First-principles data

Formula, Symmetry, Case, measured, Theory, Remark, Result
BrMn2O6Sb3, P2/c, -, -, r²SCAN+U+rVV10, -, shear modulus G 16 GPa; Young's modulus of elasticity 41 GPa
Ba2LaCu3O7, Pmmm, -, -, DFT-r2SCAN, -, largest atom-resolved magnetic moment 0.42 μ_B; net magnetization 0.00 T; absolute spin polarisation at the Fermi level 0.00 %; energy advantage of parallel spin alignment over the best alternative arrangement -28 meV per magnetic atom
Zr3Pd4, R-3, -, -, DFT-r2SCAN, -, shear modulus G 32 GPa; Young's modulus of elasticity 91 GPa
(20-1) GaN3Ti6 surface, P2_1/m, -, -, DFT-r2SCAN, -, WF 4.3 eV
AlGe3La2, Imm2, -, -, DFT-r2SCAN, -, shear modulus G 32 GPa; Young's modulus of elasticity 84 GPa
FeO5Ti2, C2/c, -, -, DFT-r2SCAN, -, magnetic moment 0.0 μB/atom
MgO4Se, Cmcm, -, -, DFT-HSE06, -, calculated band gap Eg 5.4 eV
MgCdTeSe, R3m, -, -, an optimally tuned hybrid with spin-orbit coupling, -, calculated band gap Eg 2.1 eV
pyrochlore Hf2La2O7, Fd-3m, Se at an interstitial site, -, "r²SCAN, against HSE06's band edges", -, donor ionization energy 3.52 eV; acceptor energy level EA measured from the top of the valence band 3.41 eV; energy separation between the deepest defect level and the nearest band edge 2.58 eV
Mg2Cd3TeS4, I-4m2, P on S's site, -, "r²SCAN+rVV10, against HSE06's band edges", -, acceptor energy level EA measured from the top of the valence band 0.44 eV; energy separation between the deepest defect level and the nearest band edge 0.44 eV
Ca15CdGe16O48, Cm, -, -, r²SCANh, -, bandgap calculated with spin–orbit coupling (SOC) 3.81 eV; D_calc 5.36 g/cm^3; formation energy with respect to competing phases 67 meV atom⁻¹
Cd4SeTe3, Pmm2, -, -, DFT-r2SCAN, -, heat of formation -0.6 eV/atom
(10-10) Br3CsMg surface, P6_3/mmc, -, -, r²SCAN+rVV10, -, CO adsorption energy E_ads from the exchange-correlation functional used in this trial -0.216 eV; internal bond length r of CO(ads) 1.128 angstrom
O12Sc6V, R-3, -, -, DFT-r2SCAN, -, D_calc 4.06 g/cm^3; formation energy with respect to competing phases 100 meV atom⁻¹; energy of cohesion 6.74 eV/atom; electronic DOS g(EF) 0.43 per eV per atom
orthorhombic HfO3Sr, Pnma, Be at an interstitial site, -, DFT-r2SCAN, may include the filling of a band, Eb of one added Be atom -4.66 eV
N4Sc4Zr, I4/m, -, -, r²SCAN+rVV10, -, bulk modulus 180 GPa
(011) CoNiY surface, Imma, -, -, DFT-r2SCAN, perhaps lowered by a distortion, surface formation energy 1.5 J/m2
potassium red bronze (KMo3O9), -, -, -, DFT-r2SCAN, -, D_calc 4.38 g/cm^3; formation energy with respect to competing phases 19 meV atom⁻¹; energy of cohesion 5.49 eV/atom
(01-11) MnO9Sr3Ti2 surface, P-3m1, on: cation, -, r²SCAN+U, with the H2O split, Ead of H2O on a metal(loid) cation -1.20 eV; adsorption energy difference (CO minus H2O) at a metal or metalloid cation site 0.54 eV
Al8Hf24N15, P3m1, no spin, -, DFT-r2SCAN, -, heat of formation -1.4 eV/atom
orthorhombic LiMnO2, -, -, "formation enthalpy = -839.4 kJ/mol (powder, 300 K)", DFT-HSE06, -, heat of formation -2.0 eV/atom
Ge8Te7Se, R3m, (01-12) surface, -, r²SCAN+rVV10, -, surface formation energy 0.4 J/m2
Ni5Al6, Immm, -, -, DFT-r2SCAN, -, bulk modulus 158 GPa
NiO6Si2Zn, Pbca, -, -, r²SCAN+U, -, magnetic moment 0.0 μB/atom